{"formula": "tetragonal ordered Sc0.5In0.5N", "sg": "P4/mmm", "xc": "GGA-PBE", "atomic volume [Å3/atom]": 13}
{"formula": "trigonal ordered SnSTe0.75Se0.25", "sg": "P3m1", "xc": "PBEsol+D3", "atomic volume [Å3/atom]": 25}
{"formula": "trigonal ordered In0.5Al0.5N", "sg": "P3m1", "xc": "PET-OMat-S (machine-learned potential)", "atomic volume [Å3/atom]": 13}
{"formula": "monoclinic Zr5HfCN5", "sg": "Cm", "xc": "PET-MAD-S 1.6 (machine-learned potential)", "atomic volume [Å3/atom]": 12}
{"formula": "tetragonal SrSbP", "sg": "P4/nmm", "xc": "GGA-PBEsol", "atomic volume [Å3/atom]": 28}
{"formula": "cubic ordered Mg0.5Zn0.5Al2O4", "sg": "F-43m", "xc": "MACE-MPA-0+D3(BJ) (machine-learned potential)", "atomic volume [Å3/atom]": 10}
{"formula": "Au", "sg": "Im-3m", "xc": "EAM (force field)", "atomic volume [Å3/atom]": 18, "expt.": "Au (Fm-3m): volume = 16.96 Å³/atom (diffraction)"}
{"formula": "InGaAlN3", "sg": "P3m1", "xc": "PET-OMat-S (machine-learned potential)", "atomic volume [Å3/atom]": 13}
{"formula": "monoclinic ordered Ge0.25Si0.75O2", "sg": "C2", "xc": "RPBE", "atomic volume [Å3/atom]": 15}
{"formula": "Heusler ZrCo2Sn", "sg": "Fm-3m", "xc": "GGA-PBEsol", "atomic volume [Å3/atom]": 15, "expt.": "volume = 15.13 Å³/atom (diffraction)"}
{"formula": "HfTiO4", "sg": "I41md", "xc": "GGA-PBEsol", "atomic volume [Å3/atom]": 11}
{"formula": "trigonal Cd2PI", "sg": "P3m1", "xc": "GGA-PBEsol", "atomic volume [Å3/atom]": 31}